Calculated properties

Nb2TaC2 [Immm, orthorhombic] / r²SCAN / theoretical density: 9.942 g/cm³ / average distance from each atom to its closest neighbor: 2.154 Å / cell length a: 3.106 Å / unit-cell parameter b: 4.498 Å / unit-cell parameter c: 9.343 Å / mean Ta-site bond distance (CN = 4): 2.195 Å
TiTaC2 [R3m] / r²SCAN / theoretical density: 9.627 g/cm³ / average distance from each atom to its closest neighbor: 2.181 Å / cell length a: 3.075 Å / unit-cell parameter c: 15.98 Å / mean Ta-site bond distance (CN = 6): 2.244 Å
InTi2C [P63/mmc, hexagonal] / r²SCAN / theoretical density: 6.156 g/cm³ / average distance from each atom to its closest neighbor: 2.347 Å / cell length a: 3.132 Å / unit-cell parameter c: 14.14 Å / mean C-site bond distance (CN = 6): 2.122 Å; vs measured: density 6.2 g/cm³ (theoretical density from lattice parameters), a = 3.134, c = 14.077 Å (polycrystal, X-ray diffraction)
La2SeO [P4/mmm, tetragonal] / PBEsol / theoretical density: 6.823 g/cm³ / average distance from each atom to its closest neighbor: 2.830 Å / average distance from Se to its 6 nearest neighbors: 2.831 Å / average distance from O to its 6 nearest neighbors: 2.831 Å
BaO [P63/mmc, hexagonal] / r²SCAN / theoretical density: 5.118 g/cm³ / average distance from each atom to its closest neighbor: 2.620 Å / cell length a: 4.539 Å / mean Ba-site bond distance (CN = 4): 2.662 Å; vs measured: BaO (rock salt, Fm-3m): density 5.992 g/cm³ (298 K, X-ray density)
HgPtTaLi [F-43m, cubic] / r²SCAN / theoretical density: 15.16 g/cm³ / average distance from each atom to its closest neighbor: 2.749 Å / cell length a: 6.347 Å / mean Hg-site bond distance (CN = 8): 2.749 Å
Pd2TiZrSi4 [P4mm, tetragonal] / r²SCAN / theoretical density: 6.219 g/cm³ / average distance from each atom to its closest neighbor: 2.592 Å / cell length a: 3.746 Å / unit-cell parameter c: 8.833 Å / mean Pd-site bond distance (CN = 12): 2.729 Å
HfNiBi [F-43m], +1.5% biaxial strain in the (110) plane / r²SCAN / theoretical density: 12.18 g/cm³ / average distance from each atom to its closest neighbor: 2.682 Å / smallest first-neighbour distance of nickel: 2.681 Å / distance from nickel to the furthest atom in its first coordination sphere: 2.726 Å / relative change in the (110) interplanar spacing: -1.571 %